Crystal, Symmetry, Case, Theory, Remark, Result, measured
CsCl-type LaHg, Pm-3m, +1.5% biaxial strain in the (001) plane, DFT (r2SCAN), -, density 9.422 g cm⁻³; average nearest-neighbour interatomic distance 3.388 Å; shortest La–X distance (X in the first shell) 3.388 Å; longest La bond length in the first coordination shell 3.388 Å; (001) out-of-plane strain -2.189 %, -
GdPd3, Pm-3m, -, DFT-PBEsol, -, length of lattice vector a 4.075 Å; density 11.70 g cm⁻³; average nearest-neighbour interatomic distance 2.881 Å; shortest Pd–X distance (X in the first shell) 2.881 Å; longest Pd bond length in the first coordination shell 2.881 Å, a = 4.08 Å (diffraction)
Hf2Zr2SnS10, P-3m1, +1.5% isotropic strain within the (0001) plane, PET-OMAD-S+D3(BJ) (machine-learned potential), -, average volume per atom 20.9 A^3/atom, -
Ge5SiC2, R3m, +2% isotropic strain within the (0001) plane, AM05, -, calculated electronic band gap 0.00 eV, -
Cr2OSI2, Pmm2, -, r2SCAN+rVV10, -, maximum local spin moment 3.104 μB, -
YSc2In2N5, Imm2, +2% isotropic strain within the (001) plane, optB88-vdW, -, orientationally averaged effective hole mass (harmonic average) 0.296 m₀, -
hexagonal-diamond germanium, P63/mmc, uniaxial [11-20] strain of -1.5%, DFT (r2SCAN), -, average volume per atom 22.7 A^3/atom, "unstrained Ge (Fd-3m): volume 22.64 Å³/atom (298 K, diffraction)"
Fe7Co, P2/m, -0.8% isotropic strain within the (100) plane, DFT-PBE, -, magnetic moment 2.28 μB/atom, -
Cs2TlFeF6, Fm-3m, +2.25% shear strain between [110] and [001], DFT-PBE, -, magnetic moment 0.50 μB/atom, -
CdZnGa4O8, F-43m, -, SevenNet-l3i5 (machine-learned potential), -, aggregate compressional wave velocity V_P 6.282 km s⁻¹; transverse sound velocity v_t of the polycrystalline aggregate 3.069 km s⁻¹; elastic-constant Debye temperature T_D 455.9 K, -
PtAg3, Pm-3m, -, PW91, without LO-TO splitting, top zone-centre optical mode 169 cm^-1, -
BaCaPd2Si2, Pmm2, -, PET-MAD-S 1.6 (machine-learned potential), -, softest optical mode frequency at q = 0 (negative if unstable) 76.60 cm^-1, -
Ge3Si5, Cm, uniaxial [100] strain of -1.5%, Tersoff (force field), -, strain energy 2.361 meV per atom; uniaxial stress σ (positive in tension) -2.404 GPa, -
AuCo2Sn, P-6m2, "AFM, alternating (10-10) planes", DFT-PBEsol, -, magnetic moment 0.00 μB/atom, -
HfZrTiN3, Imm2, uniaxial [100] strain of +0.8%, PET-OMAD-S (machine-learned potential), -, average volume per atom 10.9 A^3/atom, -
Cd2ZnCl6, -, "nanosheet, both in-plane lattice constants changed by +3.6%", DFT (LDA), -, CBM depth below vacuum 4.14 eV, -